Calculated properties

Pmn21 Cu2MgSiSe4(010) on R-3m Bi2Te3(0001) was studied in r2SCAN+rVV10, where its work of interfacial separation equals 0.245 J m-2, its d_min (film–substrate) equals 3.58 angstrom and its interfacial dipole energy equals -0.0261 eV.
Within r2SCAN+rVV10, In(101) on top of LiZn(111) is found to have a work of interfacial separation of 1.33 J m-2, a d_min (film–substrate) of 2.74 angstrom and a contact potential Vc of 1.05 eV.
wurtzite-derived cadmium germanium nitride was studied in r2SCAN, without spin-orbit coupling, at 300 K, where its electron density-of-states effective mass equals 0.16 mₑ and its m*_DOS,h equals 4.74 mₑ.
a MoₓW₁₋ₓTe₂ (x = 0.75)/WSSe van der Waals heterostructure was studied in HSE06 with r2SCAN's spin-orbit shift, where its calculated bandgap of WSSe equals 1.90 eV and its calculated bandgap of Mo₀.₇₅W₀.₂₅Te₂ equals 1.33 eV.
Within r2SCAN+rVV10, SrTl(100) on top of ZrN(100) is found to have a work of interfacial separation of 1.31 J m-2, a d_min (film–substrate) of 2.65 angstrom and a contact potential Vc of 1.79 eV.
the Nb₀.₆Dy₀.₄O₂.₁–4H-SiC interface was studied in dielectric-dependent PBE0 (remark: a learned potential made the glass; 4f levels left out), where its calculated forbidden gap width of the dielectric equals 5.21 eV.
Within r2SCAN+rVV10, Ag(100) on top of LiF(100), coincidence cell 2 (remark: this method failed a lab check: work of separation) is found to have a work of interfacial separation of 0.368 J m-2.
Within r2SCAN+rVV10, Cs₂Se₃(010) on top of CaS(100) is found to have a work of interfacial separation of 0.353 J m-2, a d_min (film–substrate) of 3.25 angstrom and an interfacial dipole energy of -1.31 eV.
ZnSe(100) on top of LaSF(001) was studied in r2SCAN+rVV10, where its work of interfacial separation equals 0.906 J m-2, its d_min (film–substrate) equals 2.58 angstrom and its interfacial dipole energy equals 0.301 eV.
Ag(111)/Ta₂O₅(110) (B-type pentoxide structure) was studied in r2SCAN+rVV10 (remark: this method failed a lab check: a work of adhesion's change between two substrates), where its work of separation (WoS) equals 0.790 J m-2, its adhesion energy Wad (capped at twice the metal's surface energy) equals 0.791 J m-2 and its Young–Dupré contact angle equals 111 deg.
Within r2SCAN with HSE06 band edges, a GdSi/Ge(110) Schottky contact (remark: 4f levels left out) is found to have an Ec − EF at the interface of 0.500 eV and an EF − Ev at the interface of 0.153 eV.
I4/mmm Sr2ZnN2(001) on Fm-3m NaCl(100) was studied in r2SCAN+rVV10 with HSE06 band edges, where its VBO (Sr₂ZnN₂ relative to NaCl) equals 3.84 eV and its CBO (Sr₂ZnN₂ relative to NaCl) equals -1.23 eV.
MgGeAs₂(100) on top of monoclinic Al₂O₃(100) was studied in r2SCAN+rVV10 with HSE06 band edges, where its VBO (MgGeAs₂ relative to Al₂O₃) equals 3.48 eV and its CBO (MgGeAs₂ relative to Al₂O₃) equals -1.64 eV.
ZrSi₂(001) on top of PtO₂(010) was studied in r2SCAN+rVV10, where its d_min (film–substrate) equals 1.62 angstrom and its interfacial dipole energy equals -2.73 eV.
ScAl₃(100) on top of BaHfN₂(001) was studied in r2SCAN+rVV10 (remark: this method failed a lab check: work of separation), where its work of interfacial separation equals 1.37 J m-2.
Within r2SCAN+rVV10, AgIn₅Se₈(001) on top of monoclinic Ga₂O₃(100) is found to have a work of interfacial separation of 0.389 J m-2, a d_min (film–substrate) of 2.47 angstrom and an interfacial dipole energy of -0.0926 eV.
Within r2SCAN+rVV10, PtSe₂(0001) on top of Ge₂Sb₂Te₅(0001) (remark: this method failed a lab check: work of separation) is found to have a work of interfacial separation of 0.279 J m-2.
Within r2SCAN+rVV10, R-3 CaSnF6(01-12) on I41/amd TiO2(101) is found to have a work of interfacial separation of 0.707 J m-2, a d_min (film–substrate) of 2.14 angstrom and an interfacial dipole energy of 0.630 eV.
the InₓGa₁₋ₓSb (x = 0.125)/In₀.₃₁₂₅Al₀.₂₅Ga₀.₄₃₇₅As₀.₃₁₂₅Sb₀.₆₈₇₅ heterojunction on AlAs₀.₂₅Sb₀.₇₅(110) was studied in HSE06 + spin-orbit coupling, where its CBO (In₀.₃₁₂₅Al₀.₂₅Ga₀.₄₃₇₅As₀.₃₁₂₅Sb₀.₆₈₇₅ relative to In₀.₁₂₅Ga₀.₈₇₅Sb) equals -0.0536 eV, its VBO (In₀.₁₂₅Ga₀.₈₇₅Sb relative to In₀.₃₁₂₅Al₀.₂₅Ga₀.₄₃₇₅As₀.₃₁₂₅Sb₀.₆₈₇₅) equals 0.287 eV, its calculated bandgap of In₀.₁₂₅Ga₀.₈₇₅Sb equals 0.516 eV and its calculated bandgap of In₀.₃₁₂₅Al₀.₂₅Ga₀.₄₃₇₅As₀.₃₁₂₅Sb₀.₆₈₇₅ equals 0.749 eV.
Within r2SCAN+rVV10, Ti₂O₃(0001) on top of cubic CdSe(111)A is found to have a d_min (film–substrate) of 2.57 angstrom and an interfacial dipole energy of -0.191 eV.
the Si₀.₆La₀.₄O₁.₃₁N₀.₃₃–4H-SiC interface was studied in dielectric-dependent PBE0 (remark: a learned potential made the glass), where its calculated forbidden gap width of the dielectric equals 5.91 eV.
Experimentally, Sb2Te2Se (R-3m) has a bulk modulus of 44 GPa (powder, high-pressure X-ray diffraction). tetradymite-type Sb2Te2Se (R-3m) was studied in r2SCAN+D4, where its B0 equals 28 GPa.
Within r2SCAN+rVV10 with HSE06 band edges, an Y₃Ge₄(001)/cubic GaN(110) stack (remark: this method failed a lab check: a barrier's change between two metals on one substrate) is found to have an Ec − EF at the interface of 1.11 eV and an EF − Ev at the interface of 1.89 eV.
Within r2SCAN+rVV10, CoAl(110) on top of TiSi₂(111) (Fddd) is found to have a work of interfacial separation of 3.27 J m-2, a d_min (film–substrate) of 2.13 angstrom and a contact potential Vc of 0.379 eV.